Calculated properties

formula, symmetry, system, method, remark, highest optical phonon frequency at Γ [1/cm], measured
rhombohedral GaB4N4P, "R3m, rhombohedral", -, r2SCAN, without LO-TO splitting, 1152, -
rhombohedral Ga3B2NAs4, "R3m, rhombohedral", -, r2SCAN, without LO-TO splitting, 650, -
rhombohedral Ca2PdAl3, "R-3m, rhombohedral", -, MACE-MPA-0 (machine-learned potential), without LO-TO splitting, 283, -
tetragonal CsKRb2Mg4P4, "I4mm, tetragonal", +2% (100) biaxial strain, r2SCAN, without LO-TO splitting, 335, -
tetragonal AgNiZn2, "P4/mmm, tetragonal", -, SOGGA, without LO-TO splitting, 230, -
trigonal Ga5AlPN5, "P3m1, trigonal", -, PET-OMat-S (machine-learned potential), without LO-TO splitting, 740, -
orthorhombic Nb3V2Cr, "Cmmm, orthorhombic", +2.4% (001) biaxial strain, PBEsol, without LO-TO splitting, 262, -
monoclinic GaAlB2P4, "Pm, monoclinic", "-2.4% biaxial strain parallel to (100), zero out-of-plane strain", PBE0, without LO-TO splitting, 779, -
Sr3SSe2, P-3m1, "+1% uniaxial strain along [1-100], other dimensions held", PET-MAD-S 1.6 (machine-learned potential), without LO-TO splitting, 241, -
InAl4SbAs4, Imm2, -, HSE06, without LO-TO splitting, 376, -
NbCuNi6, Cmmm, -3% biaxial strain in the (001) plane, PET-OMAD-S (machine-learned potential), without LO-TO splitting, 310, -
chalcopyrite copper indium sulfide, "I-42d, tetragonal", -, PET-MAD-S 1.6 (machine-learned potential), without LO-TO splitting, 316, highest zone-centre phonon 328 cm⁻¹ (infrared spectroscopy)
orthorhombic aluminum tetraoxycarbide, "Cmc2_1, orthorhombic", -, PBEsol, without LO-TO splitting, 892, -
tetragonal Pb3Sn2SeTe4, "I4mm, tetragonal", pressure: 3 GPa, r2SCAN, without LO-TO splitting, 130, -
Ti2Ru3Bi2, R3m, -, PBEsol, without LO-TO splitting, 244, -
orthorhombic Al2B4N3P3, "C222, orthorhombic", uniaxially strained by +3% along [100], r2SCAN, without LO-TO splitting, 891, -